Simulation summary

Task: estimate the PBEsol result for IrPtAl4 [C2/m].
Answer: atomic volume 14.3 Å³/atom

Task: estimate the optPBE-vdW result for KCdSbCl6 [P312] (-3% biaxial strain in the (0001) plane).
Answer: atomic volume 30.4 Å³/atom

Task: estimate the AFQMC result for rock-salt CaO [Fm-3m].
Answer: atomic volume 13.9 Å³/atom
In experiments on CaO (Fm-3m), the volume is 13.94 Å³/atom (298 K, diffraction).

Task: estimate the PBEsol result for TaRuAs [F-43m].
Answer: atomic volume 17.2 Å³/atom

Q: What does LAK give for InN [F-43m] (at 2.5 GPa)?
A: The atomic volume is 16.0 Å³/atom.
Measurements on InN (P63mc) at ambient pressure find a volume of 15.39 Å³/atom (diffraction).

Task: estimate the PET-OMAD-S (machine-learned potential) result for rubidium tellurite (Rb2TeO3) [P321] (+1.5% biaxial strain in the (0001) plane).
Answer: atomic volume 23.5 Å³/atom
Experiment gives unstrained Rb2TeO3 (C2/m) a volume of 22.73 Å³/atom (diffraction).

Q: What does HSE12s give for Ag2ZnGeTe4 [I-42m]?
A: The atomic volume is 30.9 Å³/atom.

Task: estimate the HSE06 result for Ga2AlBSb4 [P3m1] (-2% biaxial strain in the (0001) plane).
Answer: atomic volume 25.3 Å³/atom